DFT results

Measurements on BrNZn2 (Pna21) find a band gap of 3.28 eV. Calculations on BrNZn2 (space group I-42d) with HSE06 yield a calculated band gap of 2.91 eV. Experiment gives Na0.5CoO2 (alloy, Pmmn) an ordered moment of 0.34 μB (for Co, Co1 site (larger moment), low temperature, neutron diffraction). Calculations on Na-ordered P2-NaCo2O4 (space group Pmmn) with r²SCAN+rVV10 (remark: the magnetic order is undecided) yield a largest atomic moment of 0.43 μB, a magnetisation of 0.00 T, a size of the spin polarisation at Fermi level of 0.0 % and a lead of parallel spins over the best other order of -1 meV per magnetic atom. With PET-OMat, by classical dynamics at 300 K, we obtain for LiOsMoO6 (space group P42nm) (temperature: 1600) a linear thermal expansion at 300 K in dynamics under a universal potential of 12.3 10⁻⁶/K. Calculations on Li4Sb2S5 (space group C2/m) with r²SCAN yield a density of 3.09 g/cm³, an energy above competing phases of 42 meV/atom and a cohesive energy of 3.32 eV/atom. With r²SCAN, we obtain for MnTa (space group P4/nmm) an energy of formation of 0.03 eV/atom. Calculations on Sb2SeTe (space group P3m1) with r²SCAN+rVV10 yield a calculated least direct gap of 0.13 eV. Measurements on RbOH (P21/m) find a formation enthalpy of -418.8 kJ/mol (single crystal, 298 K). With r²SCAN+rVV10, we obtain for RbOH (space group Cmc21) an energy of formation of -1.46 eV/atom. With r²SCAN, we obtain for Ga2OsY (space group P63/mmc) an energy of formation of -0.41 eV/atom. With r²SCAN+rVV10, we obtain for Br6Hg2RbTl (space group P21/m) a bulk modulus of 18 GPa. Calculations on α-gadolinium sesquisulfide with PBE yield a calculated least direct gap of 0.70 eV. With r²SCAN+rVV10, we obtain for AuBeF5 (space group C2/c) a density of 6.07 g/cm³, an energy above competing phases of 119 meV/atom, a cohesive energy of 3.78 eV/atom and a states at Fermi level of 0.07 per eV per atom. Calculations on rock-salt neodymium monotelluride with r²SCAN (remark: 4f levels left out) yield a calculated band gap of 0.00 eV. Calculations on Ga6Ni7Ta6 (space group P-4m2) with PBE yield a density of 10.91 g/cm³, an energy above competing phases of 25 meV/atom, a cohesive energy of 5.47 eV/atom and a states at Fermi level of 0.22 per eV per atom. With r²SCAN+rVV10, we obtain for GeS2Sn (space group Pmc21) a calculated band gap of 1.05 eV. Calculations on K3NdIr2O9 (space group P-3m1) with r²SCAN yield a density of 6.34 g/cm³ and an energy above competing phases of 17 meV/atom. Calculations on LiTl2ScCl6 (space group Fm-3m) with r²SCAN+rVV10 yield a bulk modulus of 33 GPa.